DFT results

[PBEsol] Ni3Fe (I4/mmm), on the lattice of Ni3Al: mean carrier speed at the Fermi energy = 2.407 10⁵ m/s, spin polarization ratio near the Fermi energy = -67.38 %, VRH shear modulus G = 91.07 GPa, Hill-averaged Young's modulus = 235.7 GPa, second-order elastic constant C11 = 271.9 GPa, second-order elastic constant C12 = 117.5 GPa
[r2SCAN+D3(BJ)] GaSeBr7 (Pc), +2% uniaxial strain along [100]: maximum first-shell bond length around bromine = 2.353 Å
[SevenNet-l3i5 (machine-learned potential)] Co2C (dicobalt carbide) (No. 58): atomic volume = 9.1 A^3/atom; vs lab value: volume = 9.38 Å³/atom (diffraction)
[LDA] Ne (neon) (No. 194), external pressure of 8 GPa: atomic volume = 10.4 A^3/atom
[SevenNet-0 (machine-learned potential)] CoNi2Ag3Pt6 (Pm): bulk modulus K = 170 GPa
[LDA] K2AgCl (No. 63), sheared by +4.5% between the [001] and [100] axes: E(ε) − E(0) = 3.132 meV/atom, τ = 0.737 GPa
[HSE12s] MgScRhPt (P4/nmm) (remark: doubtful: it includes the strain energy of another functional's geometry): energy relative to the F-43m ordering = -6.593 meV/atom
[r2SCAN] YZrTaO6 (No. 163): bulk modulus K = 160 GPa
[HSE06+D3(BJ)] MgSnO2 (No. 74): calculated energy gap = 2.40 eV
[r2SCAN+D3(BJ)] Zn4SbP3Br4 (No. 8): atomic volume = 25.2 A^3/atom
[r2SCAN] RbCdInI4Br2 (No. 5), biaxially strained by -1.5% in the (001) plane: E(ε) − E(0) = 1.704 meV/atom, average in-plane stress (σ_xx + σ_yy)/2 (tensile > 0) = -0.410 GPa
[PBEsol+DMFT] Zr4MoN5 (No. 166): largest screened d-shell local moment in the paramagnetic phase = 0.361 Bohr magnetons, maximum short-time (τ = 0) d-shell moment = 1.715 Bohr magnetons, quasiparticle mass enhancement 1/Z = 1.144
[HSE06@PBE] CsPbCO3H (No. 187), external pressure of 1.5 GPa: calculated energy gap = 1.72 eV
[WC] ordered Ba2.5Sr0.5LaZn4 (No. 139) (remark: doubtful: it includes the strain energy of another functional's geometry): heat of formation = -0.10 eV per atom
[r2SCAN] ordered Sn0.25Ge0.75Se0.75Te0.25 (No. 38): heat of formation = -0.18 eV per atom
[r2SCAN-L] ordered Ba0.5Ca0.5Cu4Sb2 (No. 12): calculated energy gap = 0.00 eV
[SevenNet-l3i5 (machine-learned potential)] Sc6Zn6In2Sn (No. 12): minimum optical phonon frequency ω_min at the Γ point (imaginary modes negative) = 38.89 cm-1
[LDA] TaMn4Mo5 (No. 123) (remark: doubtful: it includes the strain energy of another functional's geometry): heat of formation = 0.23 eV per atom
[r2SCAN] TaGe2 (tantalum digermanide) (No. 139): longitudinal sound speed in the polycrystalline material = 5.495 km/s, polycrystalline shear wave velocity = 3.444 km/s, Debye temperature (elastic) = 447.4 K
[OFR2] CaSbAsO6 (P-31m) (remark: doubtful): harmonic average of the effective mass of holes over crystal directions = 4.051 m_0
[r2SCAN] SrZnSn2 (No. 63): crystallographic density D_x = 5.911 g/cm³, nearest-neighbor distance averaged over all atoms = 2.891 Å, cell length a = 4.816 Å, b-axis length = 19.22 Å, c = 4.741 Å, average of the 5 shortest interatomic distances from the Zn site = 2.747 Å
[LAK] AgCu3Al6 (P3m1): electronic density of states near the Fermi level (within about 0.2 eV) = 0.237 states/eV per atom
[r2SCAN] Al3Ga3N5As (No. 156): atomic volume = 13.1 A^3/atom
[mBEEF] SnMoS4 (No. 109) (remark: doubtful: it includes the strain energy of another functional's geometry): heat of formation = -0.30 eV per atom